First-principles data

- C$_{26}$H$_{8}$F$_{4}$N$_{4}$S$_{2}$ [No. 14], under 1 GPa pressure: sX-LDA calculated band gap 0.48 eV
- orthopyroxene MgGeO$_{3}$, under biaxial strain of -2.25% in the (001) plane: LDA m$_{e}$* 0.37 m0
- MoFeSr$_{2}$O$_{6}$ [No. 123]: r2SCAN (remark: doubtful) net magnetic moment μ 0.40 μB/atom [expt.: MoFeSr2O6 (perovskite, Fe/Mo ordered): saturation moment per atom = 0.4 μB (approximate, low temperature, extrapolated to full Fe/Mo order, neutron powder diffraction)]
- HgCs [No. 221]: HSE06 ΔH$_{f}$ -0.14 eV/atom
- Hg$_{4}$Rh$_{3}$Ru$_{3}$Cr$_{2}$ [No. 47], keeping the Cr$_{2}$Ru$_{3}$Rh$_{3}$Zn$_{4}$ lattice: r2SCAN (remark: doubtful) net magnetic moment μ 0.38 μB/atom
- Hg$_{2}$CdS$_{2}$Se [No. 36]: HSE06 atomic volume 27.0 Å3/atom
- Ca2ZnS3 [P-3m1]: PBEsol harmonic average of the effective mass of holes over crystal directions 0.525 m0, G$_{Hill}$ 25.54 GPa, Hill Young's modulus E$_{H}$ 68.45 GPa, elastic constant C$_{11}$ 105.4 GPa, elastic constant C$_{12}$ 62.79 GPa
- Cu$_{5}$CrP [No. 123]: PBEsol (remark: not the ground state; doubtful) magnetocrystalline anisotropy energy (positive for an easy axis) -0.012 meV/atom, volumetric magnetocrystalline anisotropy K$_{mc}$ (positive for easy axis, negative for easy plane) -0.155 MJ/m³
- Sn$_{2}$Ti$_{3}$Hf [No. 164], P$\bar{3}$m1 site ordering, fraction of unlike pairs = 43%: r2SCAN atomic volume 19.1 Å3/atom
- Ta2MnFeIr2Al2 [P-4m2]: LDA ΔH$_{f}$ -0.60 eV/atom
- Al$_{6}$Ni$_{5}$ [No. 71]: optB88-vdW electronic density of states near the Fermi level (within about 0.4 eV) 0.397 states/eV per atom
- ZnPb2Sn3Te5Se [Cm]: r2SCAN average Zn-site bond length (6 nearest neighbors) 3.183 angstrom
- IrRbPO$_{6}$ [No. 149]: PBEsol (remark: doubtful) ΔH$_{f}$ -1.46 eV/atom
- Ag$_{2}$PbGeO$_{4}$ [No. 23], under 12 GPa pressure: PBEsol m$_{e}$* 0.72 m0
- C$_{12}$H$_{30}$I$_{4}$N$_{2}$ [No. 12], under 1.5 GPa pressure: r2SCAN (remark: without LO-TO splitting) highest Γ-point phonon frequency 3183 1/cm [expt.: C12H30I4N2 (C2/m) at ambient pressure: highest zone-centre phonon = 3011 cm⁻¹ (ATR infrared)]
- C$_{5}$H$_{4}$N$_{2}$O$_{3}$Se$_{2}$ [No. 2]: LDA calculated direct gap E$_{g}$,dir 2.391 eV
- AgScOSe [No. 129]: PBEsol ΔH$_{f}$ -1.82 eV/atom
- paraelectric thiourea (CH$_{4}$N$_{2}$S), under 8 GPa pressure: rVV10 m$_{e}$* 1.16 m0
- NbSc$_{2}$B$_{6}$ [No. 191], strained +5.4% in shear between [11$\bar{2}$0] and [1$\bar{1}$00]: r2SCAN average distance from each atom to its closest neighbor 1.989 angstrom, shortest B–neighbor distance in the first coordination shell 1.744 angstrom, d$_{max}$ from B to its first coordination shell 1.886 angstrom
- Sn$_{2}$Ti$_{3}$Zr$_{3}$Ge [No. 189]: PET-OMat-S (machine-learned potential) wavenumber of the lowest-lying optical phonon at the Brillouin zone centre (negative if imaginary) 105.4 1/cm
- Al$_{3}$Fe$_{5}$ [No. 229], under biaxial strain of +2% in the (001) plane, other dimensions fixed: PBEsol+SOC net magnetic moment μ 0.58 μB/atom
- MnBeS$_{2}$ [No. 122]: WC calculated direct gap E$_{g}$,dir 1.722 eV
- Ge$_{3}$SnSeTe$_{3}$ [No. 160]: r2SCAN atomic volume 28.1 Å3/atom
- C$_{2}$ZnN$_{2}$ [No. 122], keeping the C$_{2}$HgN$_{2}$ lattice: rVV10 m$_{e}$* 3.18 m0